AlZnBO4 in I-4, no. 82, +0.8% isotropic strain within the (001) plane by r²SCAN+D4 (remark: without LO-TO splitting) => highest-frequency Γ mode without LO–TO splitting 939 1/cm
Zn2Co2Si in P-3m1, no. 164 by MACE-MPA-0 (machine-learned potential) (remark: without LO-TO splitting) => highest-frequency Γ mode without LO–TO splitting 363 1/cm
ordered Sc2Hf0.5Ti0.5Ir3 in C2/m, no. 12, (100) in-plane biaxial strain of +1%, no out-of-plane cell relaxation by PBEsol (remark: without LO-TO splitting) => highest-frequency Γ mode without LO–TO splitting 287 1/cm
ZrMgN2 in R-3m, no. 166, -3% isotropic strain within the (0001) plane by r²SCAN (remark: without LO-TO splitting) => highest-frequency Γ mode without LO–TO splitting 677 1/cm
ordered Ba0.5Sr0.5WO4 in I-4m2, no. 119 by N12 (remark: without LO-TO splitting) => highest-frequency Γ mode without LO–TO splitting 965 1/cm
V5Fe in P4/mmm, on the lattice of Ta5Fe by r²SCAN (remark: doubtful; without LO-TO splitting) => highest-frequency Γ mode without LO–TO splitting 211 1/cm
rhombohedral germanium(II) telluride by HSE06 (remark: without LO-TO splitting) => highest-frequency Γ mode without LO–TO splitting 156 1/cm; vs experiment: highest zone-centre phonon 123 cm⁻¹ (Raman)
K2ZnGeCl6 in R3, +3% biaxial strain in the (10-10) plane by r²SCAN (remark: without LO-TO splitting) => highest-frequency Γ mode without LO–TO splitting 350 1/cm
Hg3Se2Te in Imm2, no. 44 by PBEsol (remark: without LO-TO splitting) => highest-frequency Γ mode without LO–TO splitting 172 1/cm
NbHf2C3 in P-3m1, no. 164, under uniaxial strain of -0.8% in the [0001] direction by HSE06 (remark: without LO-TO splitting) => highest-frequency Γ mode without LO–TO splitting 675 1/cm
MgBa2 in I4/mmm, no. 139, lattice fixed to that of Ba2Al by vdW-DF2 (remark: without LO-TO splitting) => highest-frequency Γ mode without LO–TO splitting 154 1/cm
Cr4MnCaSe8 in F-43m, no. 216 by MACE-MPA-0 (machine-learned potential) (remark: without LO-TO splitting) => highest-frequency Γ mode without LO–TO splitting 293 1/cm
Cs2SiS3 in C2/m, no. 12, under uniaxial strain of -2.25% in the [010] direction by r²SCAN (remark: without LO-TO splitting) => highest-frequency Γ mode without LO–TO splitting 583 1/cm
BaCuSn in P63/mmc by vdW-DF-C09 (remark: without LO-TO splitting) => highest-frequency Γ mode without LO–TO splitting 178 1/cm
InGaAl2Sb4 in Amm2 by r²SCAN (remark: without LO-TO splitting) => highest-frequency Γ mode without LO–TO splitting 322 1/cm
Cu2CdGeSe4 (copper cadmium germanium selenide) in I-4, no. 82, lattice fixed to that of Cu2ZnGeSe4 by LDA (remark: without LO-TO splitting) => highest-frequency Γ mode without LO–TO splitting 276 1/cm; vs experiment: unstrained Cu2CdGeSe4 (Pmn21): highest zone-centre phonon 277 cm⁻¹ (powder, 295 K, micro-Raman)